Calculated properties

PBEsol predicts that HfO8Si3 [C2/m] has an average of the 6 shortest interatomic distances from the Hf site of 2.044 Å. optB88-vdW gives MoS6Se2W3 [P3m1] (uniaxially strained by +1.5% along [11-20]) a computed band gap of 0.5 eV. revPBE predicts that CSi [P3m1] has a density of states N(E) averaged over approximately E_F ± 0.2 eV of 0.169 states/eV per atom. PBE0@PBE predicts that RbBrF6 [R-3] (on the lattice of CsBrF6) has a computed minimum vertical band gap of 6.139 eV. PBEsol predicts that GaInPSb [R3m] (+0.8% uniaxial strain along [0001]) has a min. optical phonon freq. at Γ (imag. as negative) of 47.98 cm^-1. PBE gives Sn7Si [P3m1] (+1.5% biaxial strain in the (10-10) plane) an E(ε) − E(0) of 3.852 meV atom⁻¹ and an average in-plane normal stress (+ tensile, − compressive) of 1.170 GPa. Experiment gives BO4P (I-4) an electronic permittivity of 2.7 (tetragonal I-4, single crystal, in the basal plane, 300 K, FTIR reflectivity), a refractive index of 1.597 (high-cristobalite type, at 589 nm, mean index) and a size of the birefringence of 0.0052 (at 1014 nm). PBEsol predicts that cristobalite-type BO4P has a min. optical phonon freq. at Γ (imag. as negative) of 223.0 cm^-1, an ε_∞ (isotropic average) of 2.634, a mean long-wavelength refractive index of 1.623 and a n_e − n_o of 0.006. PBEsol predicts that NaTa3O8 [Pmmn] (-1.2% uniaxial strain along [010]) has a longest Ta–X distance (X = first-shell neighbor) of 2.023 Å and a mean ε_trans of 0.388 %. PBEsol gives Cd2SeTe [P-4m2] (+3% (001) biaxial strain) a min. optical phonon freq. at Γ (imag. as negative) of 40.89 cm^-1. HSE06@PBE gives MgS2TeZn2 [Imm2] a computed band gap of 1.8 eV. PBEsol gives Cu3Sn [Fm-3m] (using the Ni3Sn cell parameters) a density of states N(E) averaged over approximately E_F ± 0.2 eV of 0.190 states/eV per atom and an average electron speed at the Fermi level of 13.16 10⁵ m/s. revPBE predicts that B2CS [R3m] (+1.2% (11-20) biaxial strain) has a computed minimum vertical band gap of 2.817 eV. PET-MAD-S 1.6 (machine-learned potential) gives H3LiPb [Pm-3m] (using the LiBaH3 cell parameters) a bulk modulus of 23 GPa. PET-MAD-S 1.6 (machine-learned potential) gives AgS2Sb [R-3] (remark: without LO-TO splitting) a highest-frequency Γ mode without LO–TO splitting of 341 cm^-1. PBEsol predicts that F5IPb3 [Cmc2_1] (under 4.5 GPa) has a length of lattice vector a of 4.166 Å, a cell length b of 7.226 Å, a c-axis length of 21.59 Å, a density of 8.621 g/cc and a ⟨d_NN⟩ of 2.498 Å. EAM (force field) predicts that TiMo [Pm-3m] has a structural energy difference relative to the Pmm2 form of 57.15 meV atom⁻¹. PBEsol predicts that CdO [F-43m] (+1.5% (001) biaxial strain) has an E(ε) − E(0) of 0.643 meV atom⁻¹ and an average in-plane normal stress (+ tensile, − compressive) of 0.464 GPa. r2SCAN predicts that α-Sn has a relative energy ΔE (β-Sn structure = 0) of -122.8 meV atom⁻¹. PET-OMAD-S+D3(BJ) (machine-learned potential) gives Cd5S3Se2 [R3m] (ε_biax = +2% in the (0001) plane, all other strains zero) (remark: without LO-TO splitting) a highest-frequency Γ mode without LO–TO splitting of 286 cm^-1. PBEsol predicts that LaMg2O6Ta [R-3] (+2% (0001) biaxial strain) has an ε_⊥ (normal to the (0001) plane) of -1.313 %. As measured, BaCaGa4O8 (Imm2) has a = 8.254, b = 9.208, c = 5.161 Å (293 K, diffraction, on the paper's own axes). PBEsol gives BaCaGa4O8 [Imm2] (-1% (001) biaxial strain) a length of lattice vector a of 8.112 Å, a cell length b of 9.066 Å, a c-axis length of 5.201 Å, a density of 5.073 g/cc, a ⟨d_NN⟩ of 1.943 Å and a shortest Ga nearest-neighbour distance of 1.839 Å. Experiment gives InSe (P-6m2) a band gap of 1.31 eV (4 K, near-band-edge photoluminescence peak). r2SCAN+rVV10 gives epsilon-InSe [P-6m2] a computed band gap of 0.8 eV. PET-OMAD-S (machine-learned potential) gives C3Ti2V [Immm] (ε_biax = +1% in the (100) plane, all other strains zero) an E(ε) − E(0) of 3.467 meV atom⁻¹ and an average in-plane normal stress (+ tensile, − compressive) of 5.901 GPa. PBEsol predicts that CO4Si [P2] (+1.5% (001) biaxial strain) has a min. optical phonon freq. at Γ (imag. as negative) of 92.36 cm^-1. In the lab, InP (F-43m) shows a volume of 25.41 Å³/atom (diffraction). GFN1-xTB (tight binding) predicts that InP [P-6m2] has an average volume per atom of 21 Å³ per atom. SevenNet-l3i5 (machine-learned potential) gives Br3LiNb [P6_3/mmc] (remark: doubtful: it relaxed to a cell whose proportions differ from the given one's by over 8%) a heat of formation of -0.9 eV atom⁻¹. PBE gives AsCuIPt [P3m1] a density of 8.607 g/cc, a ⟨d_NN⟩ of 2.572 Å, a length of lattice vector a of 3.900 Å and an average of the 7 shortest interatomic distances from the Cu site of 2.717 Å. As measured, unstrained NaFeO2 (β, Pna21) has an ordered moment of 4.2 μB (for Fe, 290 K). WC+U gives NaFeO2 [C2/m] (-0.5% biaxial strain in the (100) plane) a maximum site-projected spin moment of 4.162 Bohr magnetons. CHGNet 0.3.0 (machine-learned potential) gives HfTi2VO8 [Pmmm] a min. optical phonon freq. at Γ (imag. as negative) of -216.0 cm^-1. GW (G0W0 from PBE) gives Br3RbSn [Pm-3m] (+1% (111) biaxial strain) a computed band gap of 1.2 eV. PET-OMAD-S (machine-learned potential) predicts that Cu2Li [P-3m1] (using the LiAg2 cell parameters) has a min. optical phonon freq. at Γ (imag. as negative) of -134.2 cm^-1. In experiments on ILi (Fm-3m), the highest zone-centre phonon is 144 cm⁻¹ (film, far-infrared transmission). r2SCAN predicts that rock-salt ILi (under 1 GPa) (remark: without LO-TO splitting) has a highest-frequency Γ mode without LO–TO splitting of 158 cm^-1.